Computed values

r²SCAN+rVV10 gives the RuGa2CsO6(001) surface (#63) (remark: may be polar) a surface formation energy of 0.83 J/m2. r²SCAN+rVV10 gives Ba20OTe19 (#2) a cell volume per atom of 42.8 A^3/atom. r²SCAN+U+rVV10 gives Mn2O5Te (#2) a B_0 of 59 GPa. DFT (r2SCAN) gives the (110) surface of TlLa3O6 (Ia-3) a surface formation energy of 0.70 J/m2. DFT (r2SCAN) predicts that the (001) surface of FeCoSi2 (P21) has a surface formation energy of 2.18 J/m2. DFT (r2SCAN) gives GaCoNi2 (#139) a G of 80 GPa and a Young's modulus of elasticity of 211 GPa. hybrid DFT (HSE06) gives WBi2O6 (#12) a theoretical bandgap of 3.20 eV. an optimally tuned hybrid with spin-orbit coupling predicts that chalcopyrite BeSiAs2 (I-42d) has a theoretical bandgap of 1.71 eV. r²SCAN+rVV10 gives Y18CsN18 (#65) (treated as non-magnetic) a cell volume per atom of 16.9 A^3/atom. DFT (r2SCAN) gives Ta3Sc6C8Br (#162) a degree of elongation of the equilibrium particle shape of 1.07, a particle flatness (Wulff model) of 1, a percentage area of the main crystallographic form in the equilibrium habit of 82 %, a surface energy weighted by Wulff facet area fractions of 1.13 J/m2, a formation energy at a particle size of 5 nm of -0.632 eV/atom and a sphericity of the equilibrium crystal shape of 0.83. DFT (r2SCAN) predicts that GaSi22O48As (#5) has a total magnetic moment per atom of 0.00 μB/atom. DFT (r2SCAN) predicts that the (111) surface of Pd2AuHg (P4/mmm) has a workfunction of 4.92 eV. r²SCAN+rVV10 predicts that stannite-type ZnAg2GeSe4 has a cell volume per atom of 24.4 A^3/atom. r²SCAN+U+rVV10 predicts that TiGeO3 (#148) has a total magnetic moment per atom of 0.00 μB/atom. hybrid DFT (HSE06) predicts that AlAsO3 (R-3) has a total magnetic moment per atom of 0.00 μB/atom. DFT (r2SCAN) predicts that Ga7AlP8 (F-43m) has a heat of formation of -0.55 eV/atom. r²SCAN+rVV10 predicts that K3SbH2 (P31) has a total magnetic moment per atom of 0.00 μB/atom. the study of a defect (r²SCAN, against HSE06's band edges) gives N_{O} in Ga2Zn2O5 (#160) an E_f(defect) at E_F = (E_V + E_C)/2 for the most favorable chemical potentials of 1.92 eV. DFT (r2SCAN) gives HfBi12O20 (#146) a heat of formation of -1.45 eV/atom. DFT (r2SCAN) gives CdBa2As2 (#72) an optical dielectric constant calculated with r2SCAN of 8.93. DFT (r2SCAN) gives Nb2O5 (#85) a cell volume per atom of 14.1 A^3/atom. In the lab, Nb2O5 (C2/c) shows a volume of 11.91 Å³/atom (diffraction). DFT (r2SCAN) predicts that Pb2Ba3O7 (#136) (element: O) has a formation energy of a surface O vacancy of 2.60 eV. DFT (r2SCAN) predicts that Ru47Re8Ca (#187) has a cell volume per atom of 13.8 A^3/atom. DFT-PBEsol predicts that Pb3HgRu4O14 (R-3m) has a heat of formation of -1.07 eV/atom.